Al₂MnSc₅C₂ [I4/mmm] was studied in r2SCAN meta-GGA, where its volumetric mass density equals 3.411 g/cm^3, its ⟨dNN⟩ equals 2.363 Å, its a equals 6.380 Å, its c lattice constant equals 8.558 Å, its mean interatomic distance between manganese and its 2 nearest neighbouring atoms equals 2.054 Å and its mean interatomic distance between scandium and its 2 nearest neighbouring atoms equals 2.251 Å.
Within r2SCAN meta-GGA, Al₂Ga₃InAs₂Sb₄ [C2] is found to have a volumetric mass density of 6.206 g/cm^3, a ⟨dNN⟩ of 2.717 Å, an a of 7.601 Å, a b-axis lattice constant of 22.92 Å, a c lattice constant of 3.118 Å and an angle between the a and c axes of the conventional cell of 90.08 degrees.
Ta6HgSn [Pm-3] was studied in DFT (PBE), where its volumetric mass density equals 15.55 g/cm^3, its ⟨dNN⟩ equals 2.731 Å, its a equals 5.313 Å and its mean interatomic distance between tantalum and its 14 nearest neighbouring atoms equals 3.087 Å.
Experimentally, CdP2 (I4122) has a = 7.683, c = 4.46 Å (X-ray diffraction). Experimentally, CdP2 (α, Pna21) has a density of 4.19 g/cm³ (single crystal, directly measured density). Within DFT (PBEsol), CdP₂ [I4₁22] is found to have a volumetric mass density of 4.459 g/cm^3, a ⟨dNN⟩ of 2.337 Å, an a of 7.659 Å, a c lattice constant of 4.427 Å and a mean interatomic distance between phosphorus and its 4 nearest neighbouring atoms of 2.402 Å.